crystal & space group & method & remark & formation energy per atom [eV per atom] & experiment \\
\hline
TaNbCo4 & F-43m, cubic & r2SCAN meta-GGA & doubtful: it includes the strain energy of another functional's geometry & -0.10 & - \\
KMgLaTeO6 & F-43m, cubic & DFT-LDA & doubtful: it includes the strain energy of another functional's geometry & -2.52 & - \\
Cd2HgZnSe4 & Cm, monoclinic & DFT (PBEsol) & - & -0.42 & - \\
Zn5S3SeTe & Imm2, orthorhombic & DFT (PBEsol) & - & -0.67 & - \\
Co3NiSi4 & R3 & DFT-LDA & - & -0.72 & - \\
zincite (ZnO) & - & DFT-LDA & - & -1.72 & formation enthalpy -350.5 kJ/mol (hexagonal, 298 K) \\
Cr3Si-type Mo3Si & - & r2SCAN meta-GGA & - & -0.33 & formation enthalpy -125.2 kJ/mol (298 K, combustion calorimetry) \\
LuAlO3 & I4/mcm & DFT (PBE) & - & -3.25 & - \\